Simulation summary

| formula | symmetry | system | experimental value | method | remark | result |
|---|---|---|---|---|---|---|
| lithium bismuth fluoride LiBiF4 | I4_1/a | temperature: 300 | - | Boltzmann equation in PET-MAD, on a structure that the potential relaxed and DFT didn't | - | share of the lattice thermal conductivity that is tunnelling between modes at 300 K by the Boltzmann equation in a learned potential 27 %; share of the heat-carrying phonons' scattering that is by four-phonon collisions at 300 K by the Boltzmann equation in a learned potential 14 %; free path beyond which half of the heat is carried at 300 K by the Boltzmann equation in a learned potential 14.2 nm |
| BrF3 | P2_12_12_1 | - | - | r2SCAN+rVV10 | - | formation energy -0.95 eV/atom |
| BaTaNbO6 | P2/m | - | - | r2SCAN | - | net magnetic moment 0.00 μB/atom |
| Li11O4(PO4) | P-42m | - | - | r2SCAN | - | density 2.24 g/cm³; energy above competing phases 164 meV/atom; cohesive energy 4.23 eV/atom |
| Ca-Zn-Ga compound Ca3Zn2Ga2 | Immm | - | - | r2SCAN | - | net magnetic moment 0.00 μB/atom |
| thallium scandium sulfide TlScS2 | P6_3/mmc | - | - | r2SCAN+rVV10 | without LO-TO splitting | highest zone-center phonon frequency 373 cm-1 |
| barium palladium arsenide BaPdAs | P2_13 | - | - | r2SCAN+rVV10 | - | net magnetic moment 0.00 μB/atom |
| Li2CaGeO4 | Pmn2_1 | - | - | r2SCAN | - | largest coupling of a longitudinal thickness vibration 8.8 %; largest longitudinal piezoelectric strain coefficient 13.7 pC/N; largest longitudinal piezoelectric stress coefficient 1.07 C/m²; largest transverse coefficient e31,f of a clamped film 1.57 C/m²; largest longitudinal piezoelectric voltage coefficient 127.7 mV m/N; largest harvesting figure e31,f²/ε 27.2 GPa |
| BaCd2 | Imma | - | - | anisotropic Eliashberg theory in PBEsol | - | superconducting temperature by anisotropic Eliashberg theory 0.1 K |
| Rb2Ge2Si2O7 | P-3m1 | - | - | G₀W₀@r2SCAN, before the exciton | - | calculated band gap by G0W0, before the exciton 5.86 eV |
| Zn2In2N3F | Pmc2_1 | - | - | HSE06 | - | calculated least direct gap 1.22 eV |
| Li2LaSbSe4 | C2 | - | - | r2SCAN | - | net magnetic moment 0.00 μB/atom |
| niobium palladium silicide NbPdSi | Pnma | - | - | r2SCAN+rVV10 | - | density 8.42 g/cm³; energy above competing phases -21 meV/atom; cohesive energy 6.07 eV/atom; states at Fermi level 0.55 per eV per atom |
| PtSeI | P42/mmc | - | - | r2SCAN+rVV10 | - | volume 26.6 Å³/atom |
| Na2C2O4 | Fddd | - | Na2C2O4 (P21/c): volume = 11.71 Å³/atom (140 K, diffraction) | r2SCAN | - | volume 12.3 Å³/atom |
| ZrAs | Fm-3m | - | - | PBEsol | - | logarithmic mean energy of the phonons that couple 13.2 meV; London penetration depth without defects 43 nm; coherence length without defects 104 nm; spread of the superconducting gap over the Fermi surface 71 %; product of λ and the phonons' mean square energy 192 meV²; thermodynamic critical field at 0 K 55 mT |
| Ca3GeS4 | R3m | - | - | r2SCAN+rVV10 | - | density-of-states mass of the electrons 0.25 mₑ; electron mass in the lightest direction 0.18 mₑ; electron mass in the heaviest direction 0.33 mₑ; electrons' distance to the next band at their edge 0.45 eV; density-of-states mass of the holes 0.21 mₑ; hole mass in the lightest direction 0.18 mₑ |
| ZrSe3 | P21/m | - | optical gap = 1.25 eV (ZrSe3 type) | HSE06 | - | calculated band gap 1.04 eV |
| potarite (PdHg) | P4/mmm | - | formation enthalpy = -11.3 kcal/mol | r2SCAN | - | formation energy -0.23 eV/atom |
| vanadium platinum oxide V3PtO | Pm-3m | - | - | r2SCAN | - | largest atomic moment 1.39 μB; magnetisation 0.00 T; size of the spin polarisation at Fermi level 0.0 %; lead of parallel spins over the best other order -130 meV per magnetic atom |
| hafnium niobium boride HfNb2B2 | Cmmm | - | - | a learned potential, which relaxed it where DFT didn't | - | volume, as a learned potential alone relaxes it 13.41 Å³ per atom; formation energy, as a learned potential alone relaxes it -0.614 eV per atom; energy above rivals, as a learned potential alone relaxes it 67 meV per atom |
| tetragonal Bi4Ti3O12 | - | - | - | r2SCAN | - | formation energy -2.23 eV/atom |
| nickel cobalt oxide Ni2CoO4 | Cmmm | - | - | r2SCAN | - | net magnetic moment 0.05 μB/atom |
| Ta2BCl2 | P-3m1 | - | - | r2SCAN+rVV10 | - | difference between the highest and the lowest plasma frequency 4.71 eV |